WC predicts that nickel monogermanide [P2₁3] has a calculated band gap of 0.0 eV. PBEsol gives MgCdSn₂O₄ [P3m1] (lattice fixed to that of MgCdZn₂O₄) an average nearest-neighbor distance ⟨dNN⟩ of 2.013 angstrom and an average distance from the Sn site to its 4 nearest neighbors of 2.152 angstrom. PBEsol+D3(BJ) predicts that a 2D sheet of InGaSSe has a hole conductivity effective mass (directional harmonic mean) of 0.273 m₀. Experiment gives Ru (P63/mmc) a volume of 13.55 Å³/atom (diffraction). PBEsol predicts that face-centered cubic elemental ruthenium has a volume of 13 Å³ per atom. PBE predicts that CsCl-type CaPd [Pm-3m] has a Hill-averaged Poisson ratio of 0.333, a longitudinal sound velocity vl (polycrystalline) of 3.888 km s⁻¹, a polycrystalline shear wave velocity of 1.946 km s⁻¹ and a θD^el of 231.3 K. AM05 gives K₂LiFeF₆ [P3̄m1] a net magnetization of 0.5 Bohr magnetons per atom. rSCAN gives a sheet of CuGaSeTe (remark: doubtful) a work function of 5.4 eV. PBE gives TiCd₂ [P6₃/mmc] a volume of 21 Å³ per atom.